{"compound": "VTi₃S₄Te₄", "space_group": "No. 156", "method": "rMS-RPBEl", "magnetic moment per atom [μB/atom]": 0.10}
{"compound": "Cr₂Co₈In₅Ga", "space_group": "No. 139", "method": "PBEsol", "magnetic moment per atom [μB/atom]": 0.46}
{"compound": "M'-LuTaO₄", "system": "+1.5% (010) biaxial strain, out-of-plane dimension fixed", "method": "HSE06", "strong-absorption onset (α = 10 μm⁻¹) [eV]": 6.131, "reflectance R at λ = 589 nm [%]": 12.28, "refractive index n (λ = 589 nm)": 2.079, "extinction coefficient at 589 nm": 0.000, "refractive index n (λ = 193 nm)": 3.012, "extinction coefficient at 193 nm": 0.437}
{"compound": "NbW4PtAl2", "space_group": "Pm", "method": "mBEEF", "theoretical energy gap [eV]": 0.00}
{"compound": "LuTi₂Ir₂", "space_group": "No. 139", "method": "PBEsol", "wavenumber of the lowest-lying optical phonon at the Brillouin zone centre (negative if imaginary) [cm-1]": 66.83}
{"compound": "ScInS2", "space_group": "R3m", "system": "at 2 GPa", "method": "PBEsol", "cell volume per atom [Å³ per atom]": 20.7}
{"compound": "Ge-III", "system": "+0.5% (001) biaxial strain", "method": "Tersoff (force field)", "cell volume per atom [Å³ per atom]": 21.9, "experimental value": "unstrained Ge (P43212): volume = 20.45 Å³/atom (diffraction)"}
{"compound": "In₅AlP₅As", "space_group": "No. 156", "method": "r²SCAN", "hole effective mass (harmonic mean over directions) [m_e]": 0.230}
{"compound": "C₁₀H₁₂N₂O₈S₂", "space_group": "No. 2", "system": "-1% (001) biaxial strain", "method": "r2SCAN+D3(BJ)", "remark": "doubtful", "conduction-band effective mass [m_e]": 4.48}
{"compound": "NiPtAl₁₂", "space_group": "No. 2", "method": "r2SCAN+rVV10", "near-Fermi-level density of states (DOS, window half-width ≈ 0.4 eV) [states/eV per atom]": 0.326}
{"compound": "Cs₄Hg₄Tl₄BiSb₃", "space_group": "No. 160", "method": "PBEsol", "remark": "doubtful: the cell's symmetry or starting geometry may have kept it from a lower structure", "crystal density [g/cm3]": 7.416, "average nearest-neighbor distance ⟨dNN⟩ [Å]": 3.251, "lattice parameter a [Å]": 10.40, "unit-cell edge length c [Å]": 19.54, "average distance from the Hg site to its first coordination shell [Å]": 3.172}
{"compound": "CaSbSe₃", "space_group": "No. 148", "system": "in the unit cell of CaSbS₃", "method": "N12", "theoretical energy gap [eV]": 1.11}